Computed values

AlTe (R-3m), +0.75% biaxial strain in the (0001) plane | PBEsol+D3 | calculated smallest direct gap 1.215 eV
orthorhombic beryllium silicon nitride (Pna21), at 5 GPa | DFT (PBEsol) | static dielectric constant 9
HfZr2SiO8 (I-42m) | DFT (r2SCAN) | mean electronic relative permittivity 4.526 | long-wavelength refractive index (mean over directions) 2.127 | birefringence (extraordinary less ordinary index) -0.076
ordered Cd0.75Zn0.25S0.5Te0.5 (P3m1), at 6 GPa | Stillinger-Weber (force field) | volume 25 Å³/atom
HfZr2Cu (P4/mmm), on the lattice of HfZr2Ag | DFT (PBEsol) (remark: doubtful) | Drude plasma energy (mean over directions) 3.035 eV | Drude plasma energy (in the basal plane) 3.167 eV | Drude plasma energy (along c) 2.754 eV | resistivity times mean free path, ρλ (along c) 29.26 10⁻¹⁶ Ω m²
Mg2HgSTe2 (Imm2) | PBEsol+D3(BJ) | formation energy -0.7 eV/atom
FeMn4 (I4/m), at 8 GPa | DFT (PBEsol) | volume 10 Å³/atom
ordered Mg0.25Cd0.5Hg0.25O (Cmmm) | WC | elastic Debye temperature 317.4 K
ordered In0.5Al0.5Sb0.25As0.75 (P-4m2) | PET-OMat-S (machine-learned potential) | lowest optical phonon at the zone centre (negative if imaginary) 37.82 cm⁻¹
LaPtGa (P63/mmc) | DFT (PBEsol) | density of states within about 0.2 eV of the Fermi level 0.726 states/eV per atom | Drude plasma energy (mean over directions) 4.072 eV | Drude plasma energy (in the basal plane) 3.877 eV | Drude plasma energy (along c) 4.438 eV | resistivity times mean free path, ρλ (mean over directions) 14.14 10⁻¹⁶ Ω m² | resistivity times mean free path, ρλ (in the basal plane) 15.52 10⁻¹⁶ Ω m²
wurtzite ZnTe (P63mc), +1.5% uniaxial strain along [11-20], other dimensions held | DFT (PBEsol) | lowest optical phonon at the zone centre (negative if imaginary) 42.91 cm⁻¹
Cs2RbRhF6 (R-3) | DFT (r2SCAN) (remark: doubtful) | mean electronic relative permittivity 2.410 | long-wavelength refractive index (mean over directions) 1.552
FeRh2In (P4/mmm), at 9 GPa | DFT (PBEsol) | density of states within about 0.2 eV of the Fermi level 0.839 states/eV per atom | mean Fermi velocity 2.296 10⁵ m/s | spin polarisation near the Fermi level -72.95 % | largest spin moment on one atom 3.187 μB
In3Ga2Al2P7 (I-4m2) | DFT (LDA) (remark: doubtful: it includes the strain energy of another functional's geometry) | formation energy -0.4 eV/atom
magnesium thioindate (I-42m), on the lattice of MgIn2Se4 | DFT (PBEsol) | static dielectric constant 9
cristobalite-type boron orthophosphate (I-4), at 4 GPa | DFT (PBEsol) | volume 10 Å³/atom [expt.: BPO4 (I-4) at ambient pressure: volume = 10.38 Å³/atom (diffraction)]
Ti2Li (I4/mmm) | DFT (r2SCAN) | density of states within about 0.2 eV of the Fermi level 0.672 states/eV per atom | mean Fermi velocity 3.237 10⁵ m/s
CsInBr2 (R-3m), +1.5% biaxial strain in the (0001) plane | DFT (PBEsol) | energy relative to the unstrained cell 0.735 meV/atom | mean in-plane stress, positive in tension 0.194 GPa
Ca2AuZn3 (R-3m) | rVV10 | volume 21 Å³/atom
ordered Mg1.5Zn0.5In (P4/mmm) | DFT (PBEsol) | density of states within about 0.2 eV of the Fermi level 0.399 states/eV per atom | shear modulus (Hill average) 18.70 GPa | Young's modulus (Hill average) 49.61 GPa | elastic constant C11 78.78 GPa | elastic constant C12 29.21 GPa | elastic constant C13 34.76 GPa
TlPd5As (P4/mmm) | DFT (PBEsol) (remark: without LO-TO splitting) | highest zone-center phonon 239 cm-1
Li2BaSnO4 (I-42m) | SevenNet-l3i5 (machine-learned potential) | volume 15 Å³/atom
Y5SbP4 (Immm) | MACE-MPA-0 (machine-learned potential) | volume 24 Å³/atom
ordered Hf0.5Zr0.5S1.5Te0.5 (Cm), +1.5% biaxial strain in the (100) plane, other dimensions held | vdW-DF2 | calculated band gap 0.4 eV